Simulation summary

crystal & space group & system & functional & remark & result & lab value \\
\hline
magnesite (magnesium carbonate) & R$\bar{3}$c & (10$\bar{1}$0)-plane biaxial strain: -0.8% & PBEsol & - & volume 9.2 A^3/atom & unstrained MgCO3 (R-3c): volume = 9.30 Å³/atom (diffraction) \\
cubic CuAl & Pm$\bar{3}$m & - & PBEsol & - & D(E) averaged from about 0.2 eV below to about 0.2 eV above E$_{F}$ 0.318 states/eV per atom; Fermi velocity averaged over the Fermi surface 8.820 10⁵ m/s; C$_{11}$ 123.1 GPa; C$_{12}$ 133.9 GPa; C$_{44}$ 53.76 GPa & - \\
WMoGeSi3 & P4mm & - & r2SCAN & - & volume 13.8 A^3/atom & - \\
cubic ordered Cs$_{0.75}$Rb$_{0.25}$H & Pm$\bar{3}$m & - & PET-OMAD-S (machine-learned potential) & - & polycrystalline shear wave velocity 1.464 km s⁻¹; Debye temperature from elastic constants 155.1 K & - \\
rhombohedral ordered Mg$_{0.5}$Zn$_{0.5}$Se & R$\bar{3}$m & (0001)-plane biaxial strain: -1% & HSEsol & - & calculated energy gap 1.11 eV & - \\
AlB2-type scandium diboride & P6/mmm & - & PET-OMAD-S (machine-learned potential) & - & arithmetic mean of the Voigt and Reuss shear moduli 181.2 GPa; modulus of elasticity (Hill average) 405.7 GPa; C$_{11}$ 472.1 GPa; C$_{12}$ 53.68 GPa; C$_{13}$ 60.23 GPa; C$_{33}$ 328.7 GPa & Young's modulus = 480 GPa (experiment quoted from Levchenko et al.) \\
body-centered tetragonal indium & - & (110)-plane biaxial strain: +0.5% & PBEsol & - & lattice strain perpendicular to the (110) planes -0.544 % & - \\
tetragonal GaBP$_{2}$ & P$\bar{4}$m2 & (001)-plane biaxial strain: +3% & PBEsol & - & B$_{0}$ 100 GPa & - \\
tetragonal In$_{2}$AlP$_{2}$Sb & I$\bar{4}$m2 & - & LDA & - & volume 25.7 A^3/atom & - \\
hexagonal Al$_{3}$BN$_{4}$ & P6$_{3}$mc & - & PBEsol & - & theoretical density 3.322 g/cm3; mean nearest-neighbour distance 1.700 Å; unit-cell parameter a 5.969 Å; cell length c 4.789 Å; avg. distance from Al to its 4 NNs 1.887 Å; avg. distance from B to its 4 NNs 1.627 Å & - \\
orthorhombic TiNbSiGe & Cmm2 & - & PBEsol & - & D(E) averaged from about 0.2 eV below to about 0.2 eV above E$_{F}$ 0.513 states/eV per atom; Fermi velocity averaged over the Fermi surface 4.090 10⁵ m/s; arithmetic mean of the Voigt and Reuss shear moduli 67.00 GPa; modulus of elasticity (Hill average) 175.0 GPa; orientationally averaged unscreened plasma frequency 4.693 eV; orientationally averaged ρλ figure of merit 13.13 10⁻¹⁶ Ω m² & - \\
rhombohedral WMoC & R3m & - & SevenNet-l3i5 (machine-learned potential) & - & formation energy from the elements -0.05 eV/atom & - \\
orthorhombic ordered Si$_{0.75}$Ge$_{0.25}$O$_{2}$ & Immm & - & PBEsol & - & polycrystalline shear wave velocity 6.233 km s⁻¹; Debye temperature from elastic constants 1017 K & - \\
In2PAs & P-4m2 & - & GFN1-xTB (tight binding) & - & volume 27.3 A^3/atom & - \\
α-titanium & P6$_{3}$/mmc & 12 GPa & r2SCAN & - & D(E) averaged from about 0.2 eV below to about 0.2 eV above E$_{F}$ 0.829 states/eV per atom; orientationally averaged unscreened plasma frequency 4.239 eV; in-plane Drude plasma frequency 4.163 eV; Drude plasma energy ħω_p along the c axis 4.388 eV; orientationally averaged ρλ figure of merit 11.21 10⁻¹⁶ Ω m²; ab-plane ρ × λ 12.32 10⁻¹⁶ Ω m² & Ti (P63/mmc) at ambient pressure: plasma energy = 2.52 eV (Drude fit by eye to infrared optical constants) \\
Al2Cu & P-3m1 & - & r2SCAN & - & bulk resistivity at room temperature 4.8 μΩ-cm & Al2Cu (I4/mcm): resistivity = 6.5 μΩ cm (295 K) \\
trigonal ordered Hf$_{0.5}$Ti$_{1.5}$AlC & P3m1 & - & r2SCAN & without LO-TO splitting & highest optical phonon frequency at Γ 636 cm^-1 & - \\
trigonal WTaN$_{2}$ & P3m1 & - & r²SCAN+rVV10+SOC & - & formation energy from the elements -0.49 eV/atom & - \\
CaF2 & Fm-3m & +0.5% uniaxial strain along [001] & PBE+D3 & - & volume 13.8 A^3/atom & unstrained CaF2 (Fm-3m): volume = 13.59 Å³/atom (diffraction) \\
Nb (niobium metal) & - & - & GFN1-xTB (tight binding) & - & volume 19.1 A^3/atom & volume = 18.56 Å³/atom (diffraction) \\
tetragonal BiScInN$_{3}$ & I4mm & - & PET-MAD-S 1.6 (machine-learned potential) & - & frequency of the lowest Γ-point optical mode (negative values denote imaginary frequencies) 86.41 cm^-1 & - \\
rock-salt ZrC & Fm-3m & +0.75% biaxial strain in the (001) plane & r2SCAN & - & basal-plane resistivity due to electron-phonon scattering at 300 K 19.42 μΩ-cm; phonon contribution to the c-axis resistivity at 300 K 18.67 μΩ-cm; λ$_{ep}$ 0.201; electron mean free path at 300 K 19.89 nm & unstrained ZrC (Fm-3m): resistivity = 68 μΩ cm; unstrained ZrC (fcc, Fm-3m): resistivity = 63.4 μΩ cm \\
rhombohedral ordered Ga$_{0.5}$Al$_{0.5}$N & R3m & 4.5 GPa & PET-MAD-S 1.6 (machine-learned potential) & - & volume 10.7 A^3/atom & - \\
Cs2AgBiBr6 & Fm-3m & - & LDA & - & volume 33.3 A^3/atom & - \\
CuAu-ordered GaP$_{0.5}$As$_{0.5}$ & - & (001)-plane biaxial strain: +2.25% & PBE+D3 & - & volume 22.7 A^3/atom & - \\
tetragonal ordered In$_{0.5}$Al$_{0.5}$P & P$\bar{4}$m2 & - & r2SCAN & - & direction-averaged hole mass m$_{h}$ (harmonic mean) 0.277 m_0 & - \\
rock-salt magnesium selenide & Fm$\bar{3}$m & - & PBEsol & - & arithmetic mean of the Voigt and Reuss shear moduli 44.38 GPa; modulus of elasticity (Hill average) 108.5 GPa; C$_{11}$ 127.2 GPa; C$_{12}$ 33.95 GPa; C$_{44}$ 42.92 GPa & - \\
hexagonal TaInS$_{2}$ & P$\bar{6}$m2 & - & r2SCAN & - & D(E) averaged from about 0.2 eV below to about 0.2 eV above E$_{F}$ 0.341 states/eV per atom; Fermi velocity averaged over the Fermi surface 5.119 10⁵ m/s & - \\
trigonal GaBNP & P3m1 & - & PBEsol & - & direction-averaged hole mass m$_{h}$ (harmonic mean) 0.392 m_0; arithmetic mean of the Voigt and Reuss shear moduli 120.0 GPa; modulus of elasticity (Hill average) 290.4 GPa; C$_{11}$ 353.6 GPa; C$_{12}$ 79.40 GPa & - \\
rhombohedral CsBiSe$_{2}$ & R$\bar{3}$m & - & LDA & doubtful & direction-averaged hole mass m$_{h}$ (harmonic mean) 0.553 m_0 & - \\
Cu (copper) & - & (001)-plane biaxial strain: +0.75% & MEAM (force field) & - & energy relative to the unstrained structure 0.490 meV atom⁻¹; average in-plane stress (tensile positive) 0.878 GPa & - \\
orthorhombic NbPt$_{2}$ & Immm & in the VPt$_{2}$ lattice & LDA & - & D(E) averaged from about 0.2 eV below to about 0.2 eV above E$_{F}$ 0.459 states/eV per atom; Fermi velocity averaged over the Fermi surface 7.005 10⁵ m/s & - \\